## Ba2TiSnO6 (space group Pmm2)
r2SCAN results
electron effective mass: 0.39 mₑ

## InGaAl4N6 (space group Cm)
LAK results
electron effective mass: 0.29 mₑ

## GeSiO4 (space group I41md), on the lattice of SnSiO4
optB88-vdW results
electron effective mass: 0.20 mₑ

## GaAl2N3 (space group P3m1), +1% biaxial strain in the (0001) plane
optB88-vdW results
electron effective mass: 0.28 mₑ

## ordered PbTi0.5Zr0.5O3 (space group #123), at 4.5 GPa
PBEsol results
remark: doubtful
electron effective mass: 0.74 mₑ

## defect chalcopyrite CdGa2Se4 (space group I-4), -2% biaxial strain in the (001) plane
rSCAN results
electron effective mass: 0.16 mₑ
experiment: unstrained CdGa2Se4 (I-4): electron mass = 0.14 m_e (single crystal, 13 K, analysis of measured exciton spectra)

## clinopyroxene MgGeO3, +1.2% uniaxial strain along [001]
r2SCAN results
electron effective mass: 0.37 mₑ

## Sr2ZnH6 (space group #139)
WC results
electron effective mass: 0.38 mₑ

## MgCdZnO3 (space group P3m1), -1% biaxial strain in the (0001) plane
PBE results
electron effective mass: 0.21 mₑ

## GeBiInSe4, sheet
LDA results
remark: doubtful: the gap is so narrow that the bands may be inverted
electron effective mass: 0.13 mₑ

## KScBr4 (space group Cmmm), +1.5% shear strain between [001] and [100]
LDA results
remark: doubtful
electron effective mass: 1.42 mₑ

## RbLiPb2Cl6 (space group P4/mmm), at 3 GPa
RPBE results
electron effective mass: 0.29 mₑ

## Zr3PtS8 (space group #166), -1% biaxial strain in the (11-20) plane
r2SCAN results
remark: doubtful
electron effective mass: 0.44 mₑ

## MoSeTe (space group P-6m2), +2.25% biaxial strain in the (0001) plane
r2SCAN results
remark: doubtful: the gap is so narrow that the bands may be inverted
electron effective mass: 0.65 mₑ

## HfZrTi2O8 (space group C222), -3% uniaxial strain along [010]
r2SCAN results
electron effective mass: 0.78 mₑ

## ordered In0.125Ga0.875Te0.375Se0.625 (space group #156)
PBE+D3(BJ) results
remark: doubtful: the gap is so narrow that the bands may be inverted
electron effective mass: 0.07 mₑ

## ordered W0.5Mo0.5O3 (space group #35)
revTPSS results
remark: doubtful
electron effective mass: 0.41 mₑ

## Mg2TiO4 (space group Fd-3m), on the lattice of Mg2SiO4
PBEsol results
electron effective mass: 2.00 mₑ

## SrAl2ZrO6 (space group #44), +1.6% biaxial strain in the (001) plane, other dimensions held
RPBE results
electron effective mass: 1.30 mₑ

## GeBi2Te4 (space group #166), at 1.5 GPa
PBE results
electron effective mass: 0.12 mₑ

## PbFCl-type ZrOS, -0.75% biaxial strain in the (001) plane
PBEsol results
electron effective mass: 0.42 mₑ

## LaLuO3 (space group #12), -1% uniaxial strain along [100]
r2SCAN results
electron effective mass: 1.25 mₑ

## ZnCr2O4 (space group #141), +2.25% biaxial strain in the (001) plane, other dimensions held
LDA results
electron effective mass: 0.85 mₑ

## Ag2SeBr6 (space group #225)
PBEsol results
electron effective mass: 0.24 mₑ

## LiCaAlF6 (LiCAF), +2% biaxial strain in the (0001) plane, other dimensions held
PBE results
electron effective mass: 0.58 mₑ

## ordered Na0.5Li0.5Ta0.5Nb0.5O3 (space group #5)
GLLB-SC results
remark: doubtful
electron effective mass: 4.93 mₑ

## ordered Ga0.5Al0.5N (space group #156), +1% biaxial strain in the (0001) plane
GLLB-SC results
electron effective mass: 0.25 mₑ

## Pb2BiTaO6 (space group #38), +1.12% shear strain between [001] and [100]
r2SCAN results
electron effective mass: 0.57 mₑ

## SnPtS2Se2, sheet, +0.8% biaxial strain in its plane
PBE results
remark: doubtful: the result may have an error that comes from the set-up or the analysis
electron effective mass: 0.51 mₑ

## Ag2PbSnSe4 (space group #82), +1.12% shear strain between [110] and [001]
PBE+D3(BJ) results
remark: doubtful
electron effective mass: 0.42 mₑ

## W3MoTe8 (space group Pmm2), +3% biaxial strain in the (010) plane, other dimensions held
PBE results
electron effective mass: 0.58 mₑ

## ordered Sn0.2Ge0.8S (space group #160)
revPBE results
electron effective mass: 0.43 mₑ